First-principles data

compound, space group, system, theory, remark, result, measured
zinc-blende CdTe, F-43m, -, r2SCAN, -, bulk elastic modulus 40 GPa, "bulk modulus = 42.4 GPa (cubic, 298 K)"
CaHg2Se2S, "Cmc21, No. 36", -, HSE06, -, calculated direct band gap 1.57 eV; calculated electronic band gap Eg with SOC included 1.47 eV, -
MoCo, R-3m, (10-14) surface, r2SCAN, -, workfunction 4.56 eV, -
SrCa3Ni4(SO4)8, "C2, No. 5", (11-1) slab, PBEsol, may be polar, E_surf 0.50 J/m2, -
Nb3Cr3N, Fd-3m, -, r2SCAN, -, ρ_calc 7.92 g cm⁻³; energy relative to competing phases 107 meV per atom; cohesion energy 5.28 eV/atom; total density of states (TDOS) at EF 0.69 per eV per atom, -
Cs5P2I2, Cmce, (112) surface, r2SCAN+rVV10, may be polar, E_surf 0.28 J/m2, -
RbGdO2, "R-3m, No. 166", -, HSE06, -, calculated direct band gap 5.00 eV, -
MgCdSeS, "P3m1, No. 156", -, HSE06, -, calculated direct band gap 2.72 eV; calculated electronic band gap Eg with SOC included 2.64 eV; ρ_calc 3.98 g cm⁻³; energy relative to competing phases 62 meV per atom, -
Sr8V6O19, "Pmmm, No. 47", -, r2SCAN, -, formation energy from the elements -3.00 eV/atom, -
Ca2TiIrO6, P21/c, -, r2SCAN, -, largest site-resolved magnetic moment 0.44 μ_B; magnetization 0.10 T; magnitude of the spin polarization at the Fermi level 100 %; energy of the lowest non-ferromagnetic order relative to the ferromagnetic state 11 meV per magnetic atom, -
4H-SrMnO3, -, -, r2SCAN+U+rVV10, -, formation energy from the elements -2.57 eV/atom, -
hexagonal La2O3, P-3m1, (01-11) surface, r2SCAN+rVV10, -, ionization potential (IP) 5.05 eV, -
Ir2BeGa, "Fm-3m, No. 225", -, r2SCAN, -, cell volume per atom 12.4 A^3/atom, -
Be2SnGeP4, "I-4, No. 82", Cr_Ge, "the study of a defect (r2SCAN, against HSE06's band edges)", -, "defect formation energy E_f (EF at midgap, most favorable chemical potentials) 1.30 eV; defect formation energy at mid-gap on the lowest-energy site under the most favorable growth conditions 1.30 eV", -
Bi2Se2S, "Pnma, No. 62", (100) slab, band alignment in G0W0 (on r2SCAN's bands), -, G0W0 ionization potential of the most stable surface 6.07 eV; electron affinity χ at the G_0W_0 level 4.51 eV, -
Sr2MgGe2O7, P-421m, "ion: Cu, by: interstitial, directions: 1", a learned potential (on structures that it relaxed and DFT didn't), -, MLIP migration barrier of interstitial Cu along the lowest-energy path 1.21 eV, -
KCuO, "I4/mmm, No. 139", -, r2SCAN+rVV10, -, cell volume per atom 19.1 A^3/atom, volume = 19.82 Å³/atom (diffraction)
ScFe3Co8Ga4, R-3m, neutral Co vacancy, r2SCAN, -, change in total supercell magnetisation on introducing a vacancy 0.68 μ_B, -
SmNb2N4, "Pnma, No. 62", -, r2SCAN, 4f levels left out, calculated band-gap energy 0.00 eV, -
Li3GdBr6, "C2, No. 5", (22-1) slab, r2SCAN+rVV10, -, E_surf 0.25 J/m2, -
MgPt7, "Fm-3m, No. 225", dilute Cu impurity, r2SCAN, -, E_sol(Cu) -0.77 eV; enthalpy of solution of Cu at saturation -0.11 eV; volume change per Cu solute atom -2.9 Å3; solution enthalpy difference (at saturation minus from the element) 0.66 eV, -
MnFe5Co6, "Immm, No. 71", -, r2SCAN, -, largest site-resolved magnetic moment 3.39 μ_B; magnetization 2.42 T; magnitude of the spin polarization at the Fermi level 45 %; energy of the lowest non-ferromagnetic order relative to the ferromagnetic state 127 meV per magnetic atom, -
alpha-SnSe, -, -, r2SCAN+rVV10, -, calculated band gap of the free-standing monolayer 1.39 eV, -
CoCu3Al4, "Im-3m, No. 229", -, r2SCAN, -, G-modulus 67 GPa; Young's modulus E 176 GPa, -